1. Hf2TiIrSi4 (Pm), -2.25% axial strain along [010] at fixed cross-section: PET-OMAD-S (machine-learned potential) E_strain 5.206 meV atom⁻¹, applied uniaxial stress (σ > 0 for tension) -5.061 GPa
2. PtPd3Si4 (Pm), +2.4% equibiaxial strain in (010): r²SCAN volume per atom 15 Å^3/atom
3. 4H diamond (C), +0.8% uniaxial deformation along [0001]: rSCAN calculated band-gap energy 4.8 eV [expt.: unstrained C (diamond): band gap = 5.5 eV (indirect, CVD diamond, EELS)]
4. MnFeCoSn (F-43m), on the lattice of MnFeCoGa: GGA-PBE total magnetic moment per atom 1.0 μB/atom [expt.: unstrained MnFeCoSn (alloy, F-43m): saturation moment per atom = 1.01 μB (SQUID magnetometry)]